Computed values

* HgS [P3m1]: DFT-r2SCAN volume per atom 26 Å3/atom [experimental value: HgS (F-43m): volume 25.05 Å³/atom (diffraction)]
* Bi2RuTiO6 [C2/m], at 16 GPa: PET-OMat-S (machine-learned potential) volume per atom 12 Å3/atom
* monoclinic Cu₂GeO₃ [Cc, no. 9]: SevenNet-l3i5 (machine-learned potential) (remark: doubtful: it relaxed to a cell whose proportions differ from the given one's by over 8%) bulk elastic modulus 79 GPa
* C18H14O2Se2 [P-1], +0.75% biaxial strain in the (010) plane: r²SCAN+rVV10+SOC (remark: doubtful) directional harmonic mean hole mass ⟨1/mh*⟩⁻¹ 1.543 m0